Computed values

## trigonal Cu₂In [No. 164]
DFT-PBE results
cell volume per atom: 16.3 Å3/atom

## tetragonal Cu₂TaZr [No. 99], at a pressure of 4 GPa
DFT-r2SCAN results
electronic density of states near the Fermi level (within about 0.4 eV): 0.809 states/eV per atom

## monoclinic AlGaInAs₃ [No. 8], -1% strain applied along the [001] axis
GFN1-xTB (tight binding) results
cell volume per atom: 23.5 Å3/atom

## tetragonal Ga₂AlP₃ [No. 119], +1% isotropic strain within the (001) plane
DFT-PBEsol results
harmonic mean of the directional hole effective masses: 0.273 m_e
strain-induced change in total energy: 1.590 meV per atom
avg. in-plane stress (+ = tension): 1.323 GPa

## Ga2AlN3 [P63mc]
PBE0@PBE results
calculated direct gap Eg,dir: 4.503 eV
experimental value: Ga2AlN3 (alloy, P63mc): band gap = 4.09 eV (film, photoluminescence peak)

## tetragonal TaYO₄ [No. 115]
DFT-PBE results
harmonic mean of the directional hole effective masses: 1.344 m_e

## trigonal Cu₂CdO₃ [No. 156]
PET-OMat-S (machine-learned potential) results
cell volume per atom: 13.2 Å3/atom

## rutile-type CaBr2 [P42/mnm], -1% uniaxial strain along [110]
DFT-PBE results
harmonic mean of the directional hole effective masses: 1.745 m_e
strain-induced change in total energy: 0.530 meV per atom
axial stress under uniaxial loading (tensile positive): -0.433 GPa

## monoclinic Y₂Tl₂S₃O [No. 6], -1% isotropic strain within the (001) plane
DFT-PBEsol results
maximum first-shell Y–neighbour separation r_max: 2.223 Å
strain component in the direction normal to (001): 0.802 %

## rhombohedral AlLaO₃ [No. 167]
DFT-PBE results
Voigt–Reuss–Hill shear modulus: 62.88 GPa
Hill Young's modulus EH: 169.0 GPa
elastic stiffness c11: 288.7 GPa
elastic stiffness c12: 163.9 GPa
elastic stiffness c13: 85.16 GPa
experimental value: C11 = 337 GPa (Brillouin scattering and ultrasound), C12 = 151 GPa (Brillouin scattering and ultrasound), C13 = 93 GPa (Brillouin scattering and ultrasound)

## high-temperature hexagonal CuCsCl₃ [No. 194], at a pressure of 3 GPa
DFT-PBE results
volume change: -13.01 %

## tetragonal ordered Mg₀.₅Hg₀.₅Se [No. 115]
DFT (LDA) results
elastic stiffness c33: 62.92 GPa
elastic stiffness c44: 19.00 GPa
ν_VRH: 0.387
longitudinal wave velocity of the polycrystalline aggregate: 3.540 km s⁻¹
speed of sound (shear waves, polycrystal): 1.518 km s⁻¹
Debye temperature ΘD from the average sound velocity: 170.5 K

## monoclinic Hg₂CdTe₃ [No. 8]
PET-OMAD-S (machine-learned potential) results
formation energy per atom: -0.21 eV/atom

## tetragonal TiZrBa₂O₆ [No. 123], +4.5% strain applied along the [001] axis
DFT (LDA) results
remark: doubtful
harmonic mean of the directional hole effective masses: 1.420 m_e

## tetragonal GaPb₂SbO₆ [No. 123]
DFT-PBEsol results
theoretical density: 9.301 g/cm³
average nearest-neighbor distance ⟨dNN⟩: 2.109 Å
lattice parameter along the a axis: 3.955 Å
unit-cell edge length c: 8.009 Å
average of the 6 shortest interatomic distances from the Sb site: 1.975 Å

## cubic Sn₅C₃ [No. 215]
r²SCAN+D3(BJ) results
electronic density of states near the Fermi level (within about 0.2 eV): 0.169 states/eV per atom

## monoclinic NbLiP₃O₁₀H [No. 5], with the lattice vectors of LiVP₃O₁₀H
DFT-r2SCAN results
calculated band gap: 0.00 eV

## K2NiAs2 [Cmcm]
DFT-r2SCAN results
calculated band gap: 0.31 eV

## L12 Ni₃Si, +2% isotropic strain within the (001) plane
DFT-PBEsol results
theoretical density: 8.029 g/cm³
average nearest-neighbor distance ⟨dNN⟩: 2.447 Å
d_min(Ni–first shell): 2.447 Å
maximum first-shell Ni–neighbour separation r_max: 2.496 Å
strain component in the direction normal to (001): -2.100 %
experimental value: unstrained Ni3Si (Cu3Au type, Pm-3m): density = 7.905 g/cm³

## tetragonal SnTiCa₂O₆ [No. 123]
PBEsol+U results
cell volume per atom: 12.2 Å3/atom

## MoNbO4 [Cmmm]
DFT-PBEsol results
theoretical density: 6.243 g/cm³
average nearest-neighbor distance ⟨dNN⟩: 1.989 Å
lattice parameter along the a axis: 6.922 Å
unit cell dimension b: 6.957 Å
unit-cell edge length c: 2.793 Å
average of the 6 shortest interatomic distances from the Mo site: 2.009 Å

## tetragonal TaVC₂ [No. 123]
DFT-r2SCAN results
bulk modulus B0: 324 GPa

## monoclinic HgMg₅STe₂Se₃ [No. 8], -1.2% isotropic strain within the (100) plane
DFT-PBEsol results
effective mass of electrons: 0.16 m_e

## trigonal Au₃NaSe₂ [No. 164]
PBEsol+D3(BJ) results
formation energy per atom: -0.11 eV/atom

## cubic ZnSO₄ [No. 216], at a pressure of 1.5 GPa
HSE06@PBE results
calculated band gap: 6.40 eV

## fcc Ag
DFT-PBE results
bulk modulus B0: 92 GPa
experimental value: bulk modulus = 104 GPa (single crystal, 300 K, ultrasonic pulse-echo)

## Na9Sn4 [Cmcm]
r²SCAN+D3(BJ) results
electronic density of states near the Fermi level (within about 0.4 eV): 0.282 states/eV per atom

## hexagonal ScN [No. 194]
DFT (LDA) results
calculated direct gap Eg,dir: 0.948 eV
experimental value: ScN (rock-salt, Fm-3m): smallest direct gap = 2.1 eV

## cubic K₂SeBr₆ [No. 225], at a pressure of 2 GPa
DFT (LDA) results
lattice parameter along the a axis: 9.864 Å
theoretical density: 4.405 g/cm³
average nearest-neighbor distance ⟨dNN⟩: 2.737 Å
experimental value: K2SeBr6 (K2PtCl6 type (J1_1), Fm-3m) at ambient pressure: a = 10.38 Å

## orthorhombic ordered Sn₀.₅Ge₀.₅O₂ [No. 65], +4.5% strain applied along the [100] axis
rigid-ion Morse (force field) results
strain-induced change in total energy: 22.66 meV per atom
axial stress under uniaxial loading (tensile positive): 14.59 GPa

## monoclinic ordered In₀.₅Ga₀.₅Sb [No. 9]
DFT-PBEsol results
formation energy per atom: -0.07 eV/atom

## TaNbC [P3m1], P3m1 order with 30% unlike pairs
DFT-PBE results
electronic density of states near the Fermi level (within about 0.4 eV): 0.382 states/eV per atom
E_rel (reference: P3m1 ordering, 40% unlike pairs): 0.796 meV per atom